Benchmark for C5H8Cl8Nb2O5 (P21/c)

Volume. Calculations give 15.74 Å³/atom with rVV10, 16 Å³/atom with r2SCAN+D3(BJ)-ATM, 15.85 Å³/atom with r2SCAN+D3(BJ) and 16.18 Å³/atom with PET-OMat-S+D3(BJ) (machine-learned potential). In the lab it is 15.98 Å³/atom (173 K, diffraction).